First-principles data

orthorhombic CsMg₃ZnPAs₂ in Pmm2 by PET-OMat-S+D3(BJ) (machine-learned potential) (remark: doubtful: the cell is unstable against strain in DFT) -> bulk elastic modulus 34 GPa
rhombohedral Cu₃Mn in R3̄m by vdW-DF-C09 (remark: not the ground state; doubtful: it includes the strain energy of another functional's geometry) -> E_f 0.2 eV per atom
tetragonal Sc₃LiAl₂ in P4/mmm by hybrid DFT (HSE06) -> E_f -0.3 eV per atom
tetragonal Zn₅AgSi in P4/mmm by DFT (PBEsol) -> bulk elastic modulus 92 GPa
tetragonal Ti₂RuCu in P4/mmm by DFT (PBEsol) -> N(E) within ~0.2 eV of EF 0.939 states/eV per atom, Fermi-surface average of vF 3.061 10⁵ m/s, Voigt–Reuss–Hill shear modulus 54.01 GPa, Young's modulus E in the Hill approximation 147.8 GPa, Drude plasma energy ħω_p averaged over directions 4.598 eV, intraband plasma energy for polarisation parallel to the basal plane 4.391 eV
monoclinic Mg₂SnO₄ in C2/m by hybrid DFT (HSE06) -> calculated bandgap energy 4.4 eV
FeN4 in P-1 by DFT (r2SCAN) -> a 2.960 Å, cell length b 3.747 Å, c-axis lattice parameter 3.768 Å, density ρ 4.985 g/cm^3, average nearest-neighbour interatomic distance 1.448 Å, average distance between Fe and its 6 nearest neighbours 1.972 Å
orthorhombic BaTeI in Immm by DFT (r2SCAN) -> electron band mass 0.41 m_0
monoclinic GaBiS₃ in P2₁/m by DFT (PBEsol) -> E_f -0.5 eV per atom
tetragonal W₂GeSi₃ in P4/nmm by AM05 -> calculated bandgap energy 0.0 eV
tetragonal MgNbPt₂ in P4/mmm by hybrid DFT (HSE06) -> atomic volume 16 Å³/atom
Pb5Se4Te in C2/m by rev-vdW-DF2 (remark: doubtful: it includes the strain energy of another functional's geometry) -> E_f -0.5 eV per atom
stannite Cu2ZnGeS4 in I-42m by DFT (r2SCAN) -> density ρ 4.408 g/cm^3, average nearest-neighbour interatomic distance 2.274 Å, a 5.281 Å, c-axis lattice parameter 10.63 Å, average distance between S and its 4 nearest neighbours 2.292 Å [experimental value: density 4.354 g/cm³ (stannite, 300 K, X-ray), a = 5.342 Å (reported as stannite, Cu/Zn disorder likely, X-ray diffraction)]
orthorhombic Ba₂PbF₆ in Immm, (010)-plane biaxial strain: +1.6% by hybrid DFT (HSE06) -> lowest Γ-point phonon frequency excluding acoustic modes (imaginary reported as negative) -53.60 1/cm
chalcopyrite AgInTe₂, uniaxial strain ∥ [110]: +0.75% by hybrid DFT (HSE06) -> average transverse strain -0.241 %
diamond cubic Sn, (110)-plane biaxial strain: +1% by DFT (r2SCAN) -> calculated bandgap energy 0.0 eV [experimental value: unstrained Sn (Fd-3m): band gap 0 eV (at an unstated temperature)]
monoclinic YScIn₂N₄ in C2/m by RPA@r2SCAN -> E_f -0.9 eV per atom
BaBiSbO6 in P312, on the lattice of BaBiAsO6 by DFT (r2SCAN) -> average nearest-neighbour interatomic distance 2.059 Å, ⟨dNN⟩ (Sb site, 6-fold coordination) 1.975 Å
hexagonal YMg₅ in P6/mmm by hybrid DFT (HSE06) -> E_f 0.0 eV per atom
orthorhombic MgCdSSe in Pmm2 by PET-OMAD-S (machine-learned potential) (remark: without LO-TO splitting) -> highest optical phonon frequency at Γ 331 1/cm
cubic Ta₃Pt in Pm3̄n by DFT (r2SCAN) -> lowest Γ-point phonon frequency excluding acoustic modes (imaginary reported as negative) 63.41 1/cm
monoclinic Sr₂YAgS₄ in P2/m by optB88-vdW -> electron band mass 0.48 m_0
cubic MgInGa₄S₈ in F4̄3m, uniaxial strain ∥ [111]: -1% by CHGNet 0.3.0 (machine-learned potential) -> strain energy per atom 0.298 meV per atom, longitudinal stress in uniaxial tension (+) or compression (−) -0.477 GPa
tetragonal FeSi₂ in P4/mmm by DFT (PBEsol) -> atomic volume 12 Å³/atom [experimental value: volume 12.47 Å³/atom (diffraction)]
MgAu2Sn in Pm by SevenNet-l3i5 (machine-learned potential) (remark: doubtful; without LO-TO splitting) -> highest optical phonon frequency at Γ 186 1/cm
hexagonal GeCu in P6₃/mmc by TM -> N(E) within ~0.2 eV of EF 0.334 states/eV per atom
tetragonal BaRaPb₂F₈ in P4/mmm by hybrid DFT (HSE06) -> atomic volume 19 Å³/atom
tetragonal YAgAuIn in I4̄m2 by DFT (r2SCAN) -> atomic volume 21 Å³/atom
rhombohedral YPt₂Al in R3̄m by DFT (r2SCAN) -> N(E) within ~0.2 eV of EF 0.459 states/eV per atom, Fermi-surface average of vF 6.672 10⁵ m/s, Drude plasma energy ħω_p averaged over directions 6.035 eV, intraband plasma energy for polarisation parallel to the basal plane 6.617 eV, unscreened plasma frequency along c 4.660 eV, direction-averaged ρλ 10.78 10⁻¹⁶ Ω m²
monoclinic InTaO₄, (001) biaxial strain, ε∥ = +1%, ε⊥ = 0 by DFT (r2SCAN) -> lowest Γ-point phonon frequency excluding acoustic modes (imaginary reported as negative) 104.9 1/cm
Ti4CSb2P in P-3m1 by DFT (r2SCAN) -> atomic volume 16 Å³/atom
trigonal GaAl₃PAs₃ in P3m1 by DFT (PBEsol) -> atomic volume 22 Å³/atom